At the DFT-PBEsol level, ordered MgGe0.5Si0.5N2 in P2_1, #4 shows a lowest q = 0 optical phonon frequency ν_opt (minus sign if imaginary) of 181.3 cm-1.
At the DFT (LDA) level, ScInO3 in R32, #155 (under 4 GPa) shows a computed electronic band gap of 2.95 eV.
According to DFT-PBE, PdLi3 in Pm-3m, #221 has an electronic DOS in a window of about ±0.2 eV centered on the Fermi energy of 0.326 states/eV per atom.
According to DFT-PBEsol, SnSi2O6 in C222, #21 has an electron band mass of 0.62 m_e.
At the DFT-PBEsol level, Mo9PtTiCu in P4mm, #99 shows a mass density of 10.75 g cm⁻³, a mean nearest-neighbor separation of 2.702 Å, a unit-cell parameter a of 3.821 Å, a unit-cell parameter c of 12.39 Å and an average nearest-neighbor distance at the 12-coordinate Ti site of 2.859 Å.
In the lab, NiAs2 (β, rammelsbergite, marcasite type, Pnnm) shows a band gap of 0.05 eV (ceramic, approximate thermal gap from 400-500 K data, sintered sample, resistivity versus temperature). At the GW (G0W0 from PBE) level, NiAs2 in C2/c, #15 (remark: doubtful: the k-points may have missed a band edge, or a crossing of bands) shows a computed direct gap E_g,dir of 0.731 eV.
As measured, unstrained Se (P3221) has a volume of 27.10 Å³/atom (diffraction). At the PBE+D3(BJ) level, Se in P3_121, #152 (+1% axial strain in the [0001] direction) shows a volume per atom of 24.2 A^3/atom.
According to WC, CuCdZn4O6 in R3, #146 (remark: doubtful) has an electronic DOS in a window of about ±0.4 eV centered on the Fermi energy of 0.302 states/eV per atom and a spin polarization near E_F of -68.61 %.